BaAgZn2Ga in Imm2, at 4 GPa
functional: HSEsol+SOC
theoretical energy band gap: 0.00 eV

Ag2CdSiS2Se2 in Fmm2
functional: TASK
electron effective mass m*: 0.22 m0

CuAl3As2Se2 in P-4m2
functional: PBEsol+U
volume: 22.3 Å³ per atom

K2SeS in P6_3mc, +3% biaxial strain in the (0001) plane
functional: MACE-MPA-0 (machine-learned potential)
volume: 35.2 Å³ per atom

B3NP2 in Imm2
functional: r2SCAN
d_max from B to its first coordination shell: 1.743 Å

Mg2PdO4 in Cmmm
functional: PBEsol
theoretical minimum direct band gap: 1.560 eV

Ca4Cl5F3 in Pm
functional: PET-MAD-S 1.6 (machine-learned potential)
isotropic shear modulus μ (Hill approximation): 13.12 GPa
E_VRH: 34.62 GPa
highest Γ-point phonon frequency of the simulation cell: 361.6 cm^-1
Hill-averaged Poisson ratio: 0.320
longitudinal wave speed c_L in a polycrystal: 4.215 km/s
aggregate shear-wave velocity V_S: 2.170 km/s

Mg4SnSSe4 in R3m
functional: HSE06
theoretical energy band gap: 1.63 eV

zinc-blende ZnSe in F-43m, -3% uniaxial strain along [111]
functional: PBEsol
lowest ω_opt(Γ) (< 0 if imaginary): 212.8 cm^-1
mean κ_lat (T = 300 K): 19.60 W/(m·K)
basal-plane (⊥ c) lattice thermal conductivity at T = 300 K: 19.08 W/(m·K)
c-axis phonon thermal conductivity κ_ph at T = 300 K: 20.63 W/(m·K)
average κ_L at 300 K (isotopically pure): 20.65 W/(m·K)
experiment: unstrained ZnSe (F-43m): thermal conductivity 18 W/(m K) (300 K, CVD material), thermal conductivity 19 W/(m K) (300 K); unstrained ZnSe (sphalerite, F-43m): thermal conductivity 19 W/(m K)

NbRuNiAl in I-4m2, at 6 GPa
functional: HSE03+SOC
DOS near E_F (about ±0.2 eV): 0.189 states/eV per atom
mean Fermi velocity ⟨v_F⟩: 2.702 10⁵ m/s

GeSn2C3 in P3m1
functional: r2SCAN
formation enthalpy: 0.64 eV atom⁻¹

zinc-blende CdTe in F-43m, +2.25% shear strain between [110] and [001]
functional: PBEsol
theoretical minimum direct band gap: 0.565 eV
experiment: unstrained CdTe (F-43m): band gap 1.45 eV (bulk)

2H-SiC in P6_3mc, +3.6% shear strain between [11-20] and [1-100]
functional: DSH
theoretical energy band gap: 3.25 eV
experiment: unstrained SiC (2H, P63mc): band gap 3.2 eV

FeRhNi4 in Amm2
functional: PBEsol
bulk modulus K: 231 GPa

Mn2AlSi in P4/mmm
functional: PET-OMat-S (machine-learned potential)
elastic stiffness coefficient c44: 97.12 GPa
Hill-averaged Poisson ratio: 0.299
longitudinal wave speed c_L in a polycrystal: 6.828 km/s
aggregate shear-wave velocity V_S: 3.653 km/s
Debye temperature (elastic): 532.1 K

Hg3Se2S in Cm
functional: PET-OMAD-S+D3(BJ) (machine-learned potential)
volume: 26.7 Å³ per atom

MnSeTe in P3m1
functional: r2SCAN+rVV10
net magnetization: 1.02 μB/atom

LaYTa2O8 in P2, -1.2% biaxial strain in the (001) plane
functional: PBEsol
remark: without LO-TO splitting
ω_max(Γ): 801 cm^-1

SrCu2 in P6/mmm
functional: BEEF-vdW
formation enthalpy: -0.14 eV atom⁻¹

In4AlP4Bi in Imm2
functional: PBEsol
DOS near E_F (about ±0.2 eV): 0.066 states/eV per atom
isotropic shear modulus μ (Hill approximation): 23.12 GPa
E_VRH: 61.63 GPa
Hill-averaged Poisson ratio: 0.333
longitudinal wave speed c_L in a polycrystal: 4.230 km/s
aggregate shear-wave velocity V_S: 2.118 km/s

BaPbBO3Br in P3, -2.4% biaxial strain in the (0001) plane
functional: r2SCAN
lowest ω_opt(Γ) (< 0 if imaginary): 28.58 cm^-1
average high-frequency dielectric constant: 3.156
isotropically averaged refractive index n(λ → ∞): 1.777
birefringence (n_e − n_o): -0.005

In2AsBi in I-42d
functional: PET-MAD-S 1.6 (machine-learned potential)
remark: without LO-TO splitting
ω_max(Γ): 207 cm^-1

trigonal BaSi2 in P-3m1, -2.25% biaxial strain in the (11-20) plane, other dimensions held
functional: r2SCAN+SOC
DOS near E_F (about ±0.2 eV): 0.316 states/eV per atom
mean Fermi velocity ⟨v_F⟩: 5.776 10⁵ m/s
strain energy: 10.79 meV/atom
mean in-plane normal stress in the tension-positive convention: -3.162 GPa

Sr2Ni3 in Immm
functional: PBEsol
volume: 19.5 Å³ per atom

Ca4BiTe2Br in I4/mmm, at 1 GPa
functional: PBEsol
volume: 30.2 Å³ per atom

CsGaCdBr6 in P312
functional: LDA
volume: 34.4 Å³ per atom

orthorhombic MgSiN2 in Pna2_1, +2.25% biaxial strain in the (100) plane
functional: PBEsol
strain energy: 11.38 meV/atom
mean in-plane normal stress in the tension-positive convention: 7.455 GPa

PO2 in Im-3
functional: r2SCAN+D3(BJ)
lowest ω_opt(Γ) (< 0 if imaginary): 66.72 cm^-1

Ti2Pt2GeSi in R3m
functional: WC
volume: 17.1 Å³ per atom

YZr3Al8 in P3m1
functional: r2SCAN+D3(BJ)
formation enthalpy: -0.59 eV atom⁻¹

CdLu2SiO6 in R-3
functional: AM05
formation enthalpy: -2.72 eV atom⁻¹

Cd2SePo in I-42d
functional: HSE06
highest Γ-point phonon frequency of the simulation cell: 173.4 cm^-1